Computed values

a learned potential, on a structure that the potential relaxed and DFT didn't run on GaCrO3 [P2/m] finished: V_MLIP (MLIP-relaxed geometry, not DFT-relaxed) = 11.23 Å3/atom, MLIP formation energy (MLIP-relaxed structure, no DFT relaxation) = -2.255 eV atom⁻¹, MLP-predicted formation energy with respect to competing phases for a structure relaxed by the MLP only, without DFT = 43 meV per atom
a learned potential, on a structure that the potential relaxed and DFT didn't run on BBe2GaS5 [P1] finished: V_MLIP (MLIP-relaxed geometry, not DFT-relaxed) = 15.90 Å3/atom, MLIP formation energy (MLIP-relaxed structure, no DFT relaxation) = -0.934 eV atom⁻¹, MLP-predicted formation energy with respect to competing phases for a structure relaxed by the MLP only, without DFT = 43 meV per atom
a learned potential, on a structure that the potential relaxed and DFT didn't run on Gd3MoO6 [Ia-3] finished: V_MLIP (MLIP-relaxed geometry, not DFT-relaxed) = 14.54 Å3/atom, MLIP formation energy (MLIP-relaxed structure, no DFT relaxation) = -3.209 eV atom⁻¹, MLP-predicted formation energy with respect to competing phases for a structure relaxed by the MLP only, without DFT = 161 meV per atom
a learned potential, on a structure that the potential relaxed and DFT didn't run on CoO6RuY2 [R3] finished: V_MLIP (MLIP-relaxed geometry, not DFT-relaxed) = 11.82 Å3/atom, MLIP formation energy (MLIP-relaxed structure, no DFT relaxation) = -2.515 eV atom⁻¹, MLP-predicted formation energy with respect to competing phases for a structure relaxed by the MLP only, without DFT = 92 meV per atom
a learned potential, on a structure that the potential relaxed and DFT didn't run on As8Fe6Sr3 [Cm] finished: V_MLIP (MLIP-relaxed geometry, not DFT-relaxed) = 20.61 Å3/atom, MLIP formation energy (MLIP-relaxed structure, no DFT relaxation) = -0.438 eV atom⁻¹, MLP-predicted formation energy with respect to competing phases for a structure relaxed by the MLP only, without DFT = 130 meV per atom
a learned potential, on a structure that the potential relaxed and DFT didn't run on Ba2CoO6Ru [P-3m1] finished: V_MLIP (MLIP-relaxed geometry, not DFT-relaxed) = 13.60 Å3/atom, MLIP formation energy (MLIP-relaxed structure, no DFT relaxation) = -2.057 eV atom⁻¹, MLP-predicted formation energy with respect to competing phases for a structure relaxed by the MLP only, without DFT = 17 meV per atom
a learned potential, on a structure that the potential relaxed and DFT didn't run on Ba3Y2Fe3O12 [R3] finished: V_MLIP (MLIP-relaxed geometry, not DFT-relaxed) = 12.83 Å3/atom, MLIP formation energy (MLIP-relaxed structure, no DFT relaxation) = -2.599 eV atom⁻¹, MLP-predicted formation energy with respect to competing phases for a structure relaxed by the MLP only, without DFT = 100 meV per atom
a learned potential, on a structure that the potential relaxed and DFT didn't run on Cs3NiO6 [P-1] finished: V_MLIP (MLIP-relaxed geometry, not DFT-relaxed) = 22.23 Å3/atom, MLIP formation energy (MLIP-relaxed structure, no DFT relaxation) = -1.088 eV atom⁻¹, MLP-predicted formation energy with respect to competing phases for a structure relaxed by the MLP only, without DFT = 30 meV per atom
a learned potential, on a structure that the potential relaxed and DFT didn't run on F4ORbTa [C2/m] finished: V_MLIP (MLIP-relaxed geometry, not DFT-relaxed) = 15.61 Å3/atom, MLIP formation energy (MLIP-relaxed structure, no DFT relaxation) = -3.320 eV atom⁻¹, MLP-predicted formation energy with respect to competing phases for a structure relaxed by the MLP only, without DFT = 40 meV per atom
a learned potential, on a structure that the potential relaxed and DFT didn't run on C20Sb3O2F5 [P1] finished: V_MLIP (MLIP-relaxed geometry, not DFT-relaxed) = 13.24 Å3/atom, MLIP formation energy (MLIP-relaxed structure, no DFT relaxation) = -0.671 eV atom⁻¹, MLP-predicted formation energy with respect to competing phases for a structure relaxed by the MLP only, without DFT = 38 meV per atom
a learned potential, on a structure that the potential relaxed and DFT didn't run on aluminium orthoborate (AlBO3) [C2/c] finished: V_MLIP (MLIP-relaxed geometry, not DFT-relaxed) = 7.40 Å3/atom, MLIP formation energy (MLIP-relaxed structure, no DFT relaxation) = -3.081 eV atom⁻¹, MLP-predicted formation energy with respect to competing phases for a structure relaxed by the MLP only, without DFT = 40 meV per atom; vs measured: AlBO3 (R-3c): volume 7.91 Å³/atom (diffraction)
a learned potential, on a structure that the potential relaxed and DFT didn't run on As6Ti5 [P-31m] finished: V_MLIP (MLIP-relaxed geometry, not DFT-relaxed) = 18.48 Å3/atom, MLIP formation energy (MLIP-relaxed structure, no DFT relaxation) = -0.833 eV atom⁻¹, MLP-predicted formation energy with respect to competing phases for a structure relaxed by the MLP only, without DFT = 69 meV per atom
a learned potential, on a structure that the potential relaxed and DFT didn't run on Sn3S13 [P1] finished: V_MLIP (MLIP-relaxed geometry, not DFT-relaxed) = 24.36 Å3/atom, MLIP formation energy (MLIP-relaxed structure, no DFT relaxation) = -0.261 eV atom⁻¹, MLP-predicted formation energy with respect to competing phases for a structure relaxed by the MLP only, without DFT = 32 meV per atom
a learned potential, on a structure that the potential relaxed and DFT didn't run on Li5DyS4 [R3m] finished: V_MLIP (MLIP-relaxed geometry, not DFT-relaxed) = 17.94 Å3/atom, MLIP formation energy (MLIP-relaxed structure, no DFT relaxation) = -1.738 eV atom⁻¹, MLP-predicted formation energy with respect to competing phases for a structure relaxed by the MLP only, without DFT = 45 meV per atom
a learned potential, on a structure that the potential relaxed and DFT didn't run on Y2Fe [I4/mcm] finished: V_MLIP (MLIP-relaxed geometry, not DFT-relaxed) = 24.21 Å3/atom, MLIP formation energy (MLIP-relaxed structure, no DFT relaxation) = 0.113 eV atom⁻¹, MLP-predicted formation energy with respect to competing phases for a structure relaxed by the MLP only, without DFT = 129 meV per atom
a learned potential, on a structure that the potential relaxed and DFT didn't run on Ir2O9Rb2Sr2 [P-3m1] finished: V_MLIP (MLIP-relaxed geometry, not DFT-relaxed) = 14.27 Å3/atom, MLIP formation energy (MLIP-relaxed structure, no DFT relaxation) = -1.620 eV atom⁻¹, MLP-predicted formation energy with respect to competing phases for a structure relaxed by the MLP only, without DFT = 25 meV per atom